Computed values

[r2SCAN+rVV10] Pd₂Ta(101) (space group #71): vacuum work function = 4.88 eV
[DFT-r2SCAN] calcium sulphate (CaSO₄) (space group #141), (100) facet: surface energy γ = 0.39 J m-2
[DFT-r2SCAN] Ir₆Ta₇B₈ (space group #175): net magnetization = 0.00 μB/atom
[r2SCAN+rVV10] YBiZrO4Cl2 (space group I4mm): theoretical density = 6.30 g/cm^3, energy above the convex hull of competing phases = 54 meV/atom, cohesive energy (E_coh) = 5.86 eV atom⁻¹
[DFT-HSE06] PtSnS (space group Pca21): calculated direct band gap = 1.23 eV
[DFT-r2SCAN] ordered Ga₀.₂₅Al₀.₇₅N(230) (space group #31): surface energy γ = 2.35 J m-2
[DFT-HSE06] Be₅CN₂ (space group #119): net magnetization = 0.00 μB/atom
[DFT-r2SCAN] Fe3Co2Ir3 (space group P4/mmm), (104) surface: surface energy γ = 2.38 J m-2
[r2SCAN+rVV10] Hf₇PtBa₈O₂₄ (space group #164): average volume per atom = 14.7 Å³ per atom
[Boltzmann equation in PET-MAD, on a structure that the potential relaxed and DFT didn't] ScCuS₂ (space group #156), temperature: 300: fractional contribution of the wave-like channel to κph at T = 300 K from the BTE using a machine-learning potential (MLP) = 3.23 %, four-phonon scattering rate normalized to the total rate for heat-carrying phonons at 300 K (BTE with MLP force constants) = 10.8 %, phonon mean free path at 50% cumulative lattice thermal conductivity at 300 K (BTE, machine-learning potential) = 46.5 nm, lattice thermal conductivity along the a axis at 300 K from the Boltzmann transport equation with a machine learning interatomic potential = 4.81 W m-1 K-1, lattice thermal conductivity κb at 300 K from BTE calculations with an ML potential = 4.81 W m-1 K-1, κL along c at 300 K (MLIP-BTE) = 3.72 W m-1 K-1
[DFT-HSE06] Al₃Sb₄ (space group #160): calculated direct band gap = 1.08 eV
[DFT-r2SCAN] TaPtGa (space group F-43m): theoretical density = 13.58 g/cm^3, energy above the convex hull of competing phases = -90 meV/atom, cohesive energy (E_coh) = 6.18 eV atom⁻¹
[DFT-HSE06] zinc-blende aluminium phosphide: net magnetization = 0.00 μB/atom
[Boltzmann equation in PET-MAD, on a structure that the potential relaxed and DFT didn't] CdLiSb (space group #61), temperature: 300: direction-averaged lattice thermal conductivity at 300 K from the phonon BTE with a machine-learning interatomic potential = 1.14 W m-1 K-1, lattice thermal conductivity along the most conductive direction at 300 K from the Boltzmann transport equation with a machine-learned potential = 1.34 W m-1 K-1, smallest eigenvalue of κ_lat (ML potential, phonon BTE, T = 300 K) = 0.99 W m-1 K-1, max/min LTC anisotropy at 300 K (MLIP-BTE) = 1.35, average lattice thermal conductivity without isotope scattering at 300 K from the Boltzmann transport equation with a machine-learned interatomic potential = 1.14 W m-1 K-1, average phonon broadening relative to mode frequency at 300 K from the BTE with a machine-learning force field = 7.30 % [observed: CdLiSb (F-43m): thermal conductivity = 3.2 W/(m K) (polycrystal, 303 K, less the electrons' part, laser flash)]
[DFT-HSE06] LiHoMgWN4 (space group Pna21) (remark: 4f levels left out): calculated direct band gap = 4.28 eV, calculated Eg^SOC = 3.86 eV
[DFT-PBEsol] alpha-PbO2-type GeO2 (space group Pbcn): shear modulus μ = 133 GPa, Young modulus = 337 GPa [observed: GeO2 (amorphous): Young's modulus = 43 GPa; GeO2 (amorphous, vitreous): shear modulus = 18.9 GPa (77 K)]
[DFT-r2SCAN] W₂TaB (space group #141): net magnetization = 0.00 μB/atom
[DFT-r2SCAN] ThLaBaTe₃ (space group #156): average volume per atom = 35.9 Å³ per atom
[DFT-HSE06] Be₄HgI₁₀ (space group #1), temperature: 300: phonon thermal conductivity along c at 300 K from Boltzmann transport calculations with the HSE06 hybrid functional = 0.27 W m-1 K-1
[r2SCAN+DMFT at 600 K with a fixed double counting] Co2Al3 (space group I4/mmm): visible light transmittance of a 10 nm metal film (DMFT) = 27 %, calculated paramagnetic-state gap in the dynamical mean-field theory calculation of optical properties = 0.0 eV, ratio of DMFT to DFT optical spectral weight up to 0.5 eV = 81 %, α_DMFT(λ = 5000 nm) = 31.5 per μm, DMFT-calculated reflectivity R at λ = 5000 nm = 87 %, flat-surface solar absorptivity calculated by DMFT = 50 %
[DFT-HSE06] Ba2CeTcO6 (space group Fm-3m): highest zone-centre vibrational wavenumber from HSE06, excluding the LO shift = 768 cm-1
[r2SCAN+rVV10] MoK₂O₂F₄(111) (space group #8): surface energy γ = 0.31 J m-2
[HSE06, on the structure from r2SCAN+U, of the electrons alone, at long wavelengths] Ti₂CoCaO₆ (space group #146): birefringence magnitude = 0.118, real part of the refractive index = 2.227
[DFT-HSE06] zinc-blende MgSe (space group F-43m): net magnetization = 0.00 μB/atom
[r2SCAN, with independent particles] WTiP₄ (space group #8): film k at 365 nm = 2.18, refractive index n of the film at 365 nm = 4.01
[DFT-r2SCAN] Ga₅MgO₈ (space group #212): enthalpy of formation = -2.09 eV atom⁻¹
[DFT-r2SCAN] monoclinic Sn₅Cu₆: enthalpy of formation = 0.02 eV atom⁻¹ [observed: formation enthalpy = -77.4 kJ/mol, or -0.07293 eV/atom (η', 298 K)]
[DFT-HSE06] Sn₂CuCoZr₂ (space group #115): calculated direct band gap = 0.44 eV
[r2SCAN+U] Cu2GaAlO4 (space group P-3m1): net magnetization = 0.00 μB/atom
[DFT-r2SCAN] Hf₃ScN (space group #31): shear modulus μ = 68 GPa, Young modulus = 173 GPa
[HSE06+D3] TiZnCu₂Te₄ (space group #121): electronic part of the relative permittivity (εel) = 10.57, frequency of the lowest Γ-point optical mode = 44 cm-1, max. Gamma-point phonon frequency (incl. LO/TO splitting) = 304 cm-1
[DFT-r2SCAN] layered LiCoO2 (space group R-3m): electronic dielectric permittivity εel (r2SCAN meta-GGA) = 6.00